DFT results

Task: estimate the DFT (PBEsol) result for Au₃Cu (I4/mmm, No. 139).
Answer: volume 15.7 Å³ per atom
Experimentally, Au3Cu (Pm-3m) has a volume of 17.07 Å³/atom (diffraction).